Simulation summary

Calculations on BaZrF6 (Cmme) (+3% biaxial strain in the (001) plane) with DFT (LDA) (remark: doubtful: it relaxed to a cell whose proportions differ from the given one's by over 8%) yield a volume of 14.2 Å³/atom. Experimentally, unstrained BaZrF6 (Cmme) has a volume of 15.02 Å³/atom (293 K, diffraction).
With PET-OMat-S (machine-learned potential), we obtain for Sr₂MgTe₃ (P3̄m1) a bulk modulus of 36 GPa.
Calculations on LiNbO3-type ZnTiO₃ (R3c) (ε = -4.5% along [0001], all other strain components zero) with DFT-r2SCAN (remark: without LO-TO splitting) yield a top optical phonon of 814 cm-1.
Calculations on LiSeAsS (Pm) with rev-vdW-DF2 yield a volume of 20.8 Å³/atom.
Calculations on Cu2ZnCdV2O8 (C2/m) with LDA+U yield a calculated band gap of 1.78 eV.
With r2SCAN+D3(BJ), we obtain for Sb₄O₂S₂TeSe (Cm) (ε = +2% along [010], all other strain components zero) a mean distance to the nearest neighbour of 2.321 Å, a shortest distance from S to its first shell of neighbours of 2.423 Å and a longest distance from S to its first shell of neighbours of 2.432 Å.
With DFT-r2SCAN, we obtain for Ag₂GeSTe₂ (Cmc2₁) (remark: without LO-TO splitting) a top optical phonon of 314 cm-1.
Calculations on L12 Pd₃Sn (Pm3̄m) with DFT-PBEsol yield a volume of 15.7 Å³/atom. Measurements on it find a volume of 15.61 Å³/atom (diffraction).
Calculations on TaIr₂Ni (P4/mmm) with DFT (LDA) (remark: without LO-TO splitting) yield a top optical phonon of 218 cm-1.
With DFT-r2SCAN, we obtain for Hg₄BiSb₇ (P3m1) a density of 8.524 g/cm³, a mean distance to the nearest neighbour of 3.018 Å, a lattice constant a of 8.590 Å, a lattice constant c of 5.681 Å, a mean distance from Sb to its 6 nearest neighbours of 3.076 Å and a mean distance from Bi to its 6 nearest neighbours of 3.141 Å.
With MACE-MPA-0 (machine-learned potential), we obtain for CoNi₃Cu₂Sn₂ (Fmmm) a bulk modulus of 143 GPa.
Calculations on ordered InGa₀.₅Al₀.₅O₃ (P6̄m2) ((0001) plane strained biaxially by +1.6%) with DFT-PBEsol yield an energy relative to the unstrained cell of 5.252 meV/atom and a mean in-plane stress, positive in tension of 4.640 GPa.
With DFT-HSE06, we obtain for Mg₂ScSn (P4/mmm) ((001) plane strained biaxially by +1.2%) (remark: without LO-TO splitting) a top optical phonon of 269 cm-1.
Calculations on ordered HfGeSe₀.₂₅S₀.₇₅ (I4mm) with MVS (remark: doubtful) yield a density of states within about 0.4 eV of the Fermi level of 0.071 states/eV per atom.
With DFT-r2SCAN, we obtain for BaWF₆ (P312) (remark: without LO-TO splitting) a top optical phonon of 620 cm-1.
Calculations on HfZrC (P3m1) with PET-OMAD-S (machine-learned potential) (remark: without LO-TO splitting) yield a top optical phonon of 583 cm-1.
Calculations on Au3AgZn4 (R-3m) with PET-OMat-S (machine-learned potential) yield a lowest optical phonon at the zone centre (negative if imaginary) of 31.76 cm⁻¹.
Calculations on Ti₂NbRh₃ (P4/mmm) with r2SCAN+SOC yield a density of states within about 0.2 eV of the Fermi level of 0.959 states/eV per atom.
With DFT-r2SCAN, we obtain for In₂SSe₂ (Imm2) (remark: doubtful: two programs disagree under PBEsol) a density of 4.806 g/cm³ and a lattice constant c of 5.777 Å.
With DFT-r2SCAN, we obtain for AlB₄N₅ (Imm2) a lattice constant a of 2.657 Å, a lattice constant b of 13.40 Å, a lattice constant c of 3.770 Å, a density of 3.470 g/cm³, a mean distance to the nearest neighbour of 1.593 Å and a shortest distance from Al to its first shell of neighbours of 1.783 Å.
With DFT-r2SCAN, we obtain for α-PbBiVO₅ ([001] axis strained uniaxially by -0.5%) a static permittivity of 22.8.
Calculations on Na8SeO3 (Pm-3m) with DFT (LDA) (remark: doubtful) yield a hole mass (harmonic mean over directions) of 1.723 m_e.
Calculations on ordered YGa₁.₅Al₁.₅ (Pmmm) with DFT-PBEsol (remark: without LO-TO splitting) yield a top optical phonon of 282 cm-1.
With DFT (LDA), we obtain for Ba3AlO (Pm-3m) a Poisson's ratio (Hill average) of 0.288, a longitudinal speed of sound in a polycrystal of 3.676 km/s, a transverse speed of sound in a polycrystal of 2.006 km/s and an elastic Debye temperature of 212.9 K.
Calculations on LuAlBr6 (C2) with PET-OMat-S+D3(BJ) (machine-learned potential) yield a bulk modulus of 16 GPa.
Calculations on L12 TaRh₃ with HISS+SOC (remark: without LO-TO splitting) yield a top optical phonon of 256 cm-1.
Calculations on Zr₆AuGa (Pm3̄) with DFT (LDA) yield a density of states within about 0.2 eV of the Fermi level of 0.931 states/eV per atom.
With DFT-PBEsol, we obtain for ilmenite-type ZnGeO₃ (R3̄) ((112̄0) plane strained biaxially by +1.5%) an energy relative to the unstrained cell of 4.064 meV/atom and a mean in-plane stress, positive in tension of 4.146 GPa.
Calculations on Ca2NiPd (Immm) with PBEsol+DMFT yield a largest lasting moment of a d shell in the paramagnet of 0.103 μB, a largest instantaneous moment of a d shell of 0.848 μB and a mass enhancement of the quasiparticles of 1.213.
With r2SCAN+D3(BJ), we obtain for Na₂PtIBr₅ (P1) a highest zone-centre vibration of the computed cell of 226.2 cm⁻¹ and an energy of mixing from Na2PtI6 and Na2PtBr6 in the R-3 structure of 2.096 meV/atom.
Calculations on NbFePtPd (I4̄m2) with DFT-PBEsol yield a bulk modulus of 230 GPa.
Calculations on Ti₂C (P3̄m1) with DFT-r2SCAN yield a density of states within about 0.4 eV of the Fermi level of 0.782 states/eV per atom.